Simulation summary

Q: What does PBEsol give for Ba2Fe2O5 in P4/mmm (spins 90° spiral)?
A: The largest single-site spin moment (m_max) is 3.165 Bohr magnetons.
In the lab, BaFeO2.5 (monoclinic vacancy-ordered perovskite, P21/c) shows an ordered moment of 4.2 μB (for Fe, 300 K, neutron powder diffraction).

Task: estimate the LDA+U result for BiFeNbO₆Sr in R3.
Answer: largest single-site spin moment (m_max) 3.633 Bohr magnetons

Q: What does r2SCAN give for gaspéite (nickel carbonate) (-1% uniaxial strain along [1-100]) (remark: not the ground state)?
A: The largest single-site spin moment (m_max) is 1.703 Bohr magnetons, the E_strained − E_unstrained is 0.768 meV per atom and the uniaxial normal stress (compression negative) is -2.519 GPa.
In experiments on NiCO3 (R-3c), the ordered moment is 1.9 μB (for Ni, at 4.5 K, by neutron diffraction, on a powder).

Task: estimate the vdW-DF2 result for CrO₆RbTe in P312 (at 15 GPa).
Answer: largest single-site spin moment (m_max) 0.962 Bohr magnetons, spin-orbit-induced magnetic anisotropy energy (positive for an easy axis) -0.007 meV per atom, volumetric magnetocrystalline anisotropy Kmc (positive for easy axis, negative for easy plane) -0.087 MJ/m³ and orbital part of the moment on the most strongly magnetic element -0.003 Bohr magnetons

Q: What does r2SCAN give for CrKO₈S₂ in P3̄?
A: The largest single-site spin moment (m_max) is 2.843 Bohr magnetons.

Q: What does HSE06 give for CoMg₂N₄P in I4̄2m?
A: The largest single-site spin moment (m_max) is 2.883 Bohr magnetons.

Q: What does HSE06 give for Ag₃Se₄V in Ima2?
A: The largest single-site spin moment (m_max) is 1.247 Bohr magnetons.

Task: estimate the HSE06 result for F₂H₄NiO₂ in C2/m.
Answer: largest single-site spin moment (m_max) 1.718 Bohr magnetons

Task: estimate the HLE17 result for mercury chromite in I4₁/amd.
Answer: largest single-site spin moment (m_max) 3.026 Bohr magnetons
Experimentally, HgCr2O4 (Fd-3m) has an ordered moment of 1.74 μB (for Cr, assuming a single magnetic phase, at a low temperature, by neutron diffraction, on a polycrystal).

Task: estimate the HSE06 result for BaFe₂LaO₅ in P4/mmm.
Answer: largest single-site spin moment (m_max) 4.009 Bohr magnetons

Task: estimate the r2SCAN result for Cl₆CuNiRb₂ in P3̄m1 (+1% biaxial strain in the (0001) plane).
Answer: largest single-site spin moment (m_max) 1.579 Bohr magnetons, E_strained − E_unstrained 0.516 meV per atom and mean in-plane stress (negative in compression) 0.435 GPa

Q: What does HSE06+D3(BJ) give for HfZrV2Se8 in P2/m (at 1 GPa)?
A: The largest single-site spin moment (m_max) is 1.621 Bohr magnetons.